First-principles data

At the PBE0 level, orthorhombic antimony sulfide shows a Debye temperature θD of 181 K. As measured, it has a Debye temperature of 310 K (orthorhombic).
At the r²SCAN0 level, Ni2ZrSn intermetallic (space group Fm-3m, #225) shows a Debye temperature θD of 357 K. When Ni2ZrSn (Fm-3m) is measured, the Debye temperature is 318 K (calorimetric, low-temperature specific heat).